Computed values

* CdTlFCl$_{2}$ [P2$_{1}$/m, No. 11]: LDA computed smallest direct gap 3.414 eV
* silver gallium aluminum sulfide (Ag$_{2}$GaAlS$_{4}$) [I-4, No. 82]: r²SCAN computed smallest direct gap 2.043 eV
* ZB indium phosphide: DD-RSH-CAM computed smallest direct gap 1.355 eV [measured: band gap 1.34 eV (zinc blende, 300 K)]
* gallium aluminum phosphide (GaAl$_{2}$P$_{3}$) [Imm2, No. 44], under 4 GPa: GGA-PBEsol computed smallest direct gap 1.706 eV
* sodium indium gallium sulfide (Na$_{2}$InGaS$_{4}$) [I-4, No. 82], keeping the Na$_{2}$InGaSe$_{4}$ lattice: HSE computed smallest direct gap 2.935 eV
* ZnBe$_{2}$SSe$_{2}$ [Cmc2$_{1}$, No. 36]: evGW@r2SCAN computed smallest direct gap 5.150 eV
* quicklime (CaO) [P6$_{3}$/mmc, No. 194], ε$_{biax}$ = +0.75% in the (0001) plane: HISS computed smallest direct gap 5.874 eV [measured: unstrained CaO (phase not stated): smallest direct gap 6.88 eV (2 K, at X)]
* MgCdGe2P3As [P1], +4.5% uniaxial strain along [010], other dimensions held: B1WC computed smallest direct gap 1.529 eV
* beryllium gallium aluminum selenide (BeGaAlSe$_{4}$) [I-4, No. 82], ε$_{biax}$ = -1.6% in the (001) plane: B3LYP+SOC computed smallest direct gap 2.898 eV, strain energy per atom 3.054 meV atom⁻¹, average in-plane stress (σ$_{xx}$ + σ$_{yy}$)/2 (tensile > 0) -1.335 GPa
* BaZrO3 [R-3c]: r²SCAN computed smallest direct gap 3.739 eV [measured: BaZrO3 (cubic perovskite, Pm-3m): smallest direct gap 4.89 eV (UV-visible transmittance)]
* yttrium zirconium tantalum oxide (YZrTaO$_{6}$) [P4$_{2}$nm, No. 102], keeping the ScZrTaO$_{6}$ lattice: ωB97X computed smallest direct gap 10.67 eV
* Zn2SnTe2Se2 [P2], at 6 GPa: B1WC computed smallest direct gap 0.253 eV
* Al$_{3}$InAsSb$_{3}$ [Cm, No. 8], under 3 GPa: QSGW computed smallest direct gap 1.534 eV
* Mg4TaPN6 [Cm]: optPBE-vdW computed smallest direct gap 2.656 eV
* zinc tungsten nitride (Zn$_{3}$WN$_{4}$) [I-42m, No. 121]: B3PW91 computed smallest direct gap 3.834 eV
* iridium bismuth sulfide (IrBiS) [P2$_{1}$3, No. 198]: WC computed smallest direct gap 1.140 eV
* GaAl3P2Sb2 [P-4m2], +2% uniaxial strain along [001], other dimensions held: GGA-PBEsol computed smallest direct gap 0.780 eV
* magnesium cadmium fluoride (MgCd$_{2}$F$_{6}$) [P-31m, No. 162], keeping the MgZn$_{2}$F$_{6}$ lattice: HSE computed smallest direct gap 6.931 eV
* rhombohedral aluminum carbide, ε$_{biax}$ = -2% in the (10-10) plane: HSE computed smallest direct gap 2.793 eV
* CoSrO$_{6}$I [P312, No. 149]: r2SCAN+rVV10 computed smallest direct gap 2.242 eV
* Zn$_{4}$CdSe$_{2}$Te$_{3}$ [R3m, No. 160], ε_[1-100] = +2%, uniaxial: HISS+SOC computed smallest direct gap 1.165 eV, strain energy per atom 2.218 meV atom⁻¹, uniaxial normal stress (compression negative) 1.307 GPa
* rubidium lithium chloride (RbLiCl$_{2}$) [Cmcm, No. 63]: GGA-PBEsol computed smallest direct gap 5.143 eV
* cesium titanium selenide (Cs$_{2}$TiSe$_{3}$) [Cmcm, No. 63], keeping the Cs$_{2}$ZrSe$_{3}$ lattice: SCAN computed smallest direct gap 1.493 eV
* MgZnS2 [Pna21], +0.5% biaxial strain in the (001) plane: mBEEF computed smallest direct gap 3.805 eV
* tungsten(VI) oxide (WO$_{3}$) [P2$_{1}$/c, No. 14], [001]–[010] shear strain: +3.6%: HSE computed smallest direct gap 3.085 eV [measured: unstrained WO3 (monoclinic, P21/c): band gap 2.8 eV]
* Lu$_{4}$Te$_{3}$SeS$_{3}$ [C2, No. 5]: GGA-PBEsol computed smallest direct gap 1.261 eV
* Zn$_{4}$MgSe$_{2}$Te$_{3}$ [I-4m2, No. 119], ε_[001] = -2.4%, uniaxial: HISS+SOC computed smallest direct gap 2.215 eV
* TlBr$_{2}$I [P6$_{3}$/mmc, No. 194]: HSE computed smallest direct gap 2.829 eV, directional harmonic mean hole mass ⟨1/m$_{h}$*⟩⁻¹ 1.831 m0
* delafossite cuprous aluminate [R-3m, No. 166], ε$_{biax}$ = +2% in the (10-10) plane: LDA computed smallest direct gap 2.522 eV
* Pb4ZnS3Se2 [I4mm]: LDA (remark: doubtful: the gap is so narrow that the bands may be crossed or inverted) computed smallest direct gap 0.608 eV
* cubic boron phosphide, ε$_{biax}$ = -1.2% in the (111) plane: HSE computed smallest direct gap 4.171 eV [measured: BP (F-43m): smallest direct gap 4.25 eV (film, photo- and electroreflectance)]
* BaMg2O3 [Immm], -2.25% biaxial strain in the (010) plane, other dimensions held: GGA-PBEsol computed smallest direct gap 3.467 eV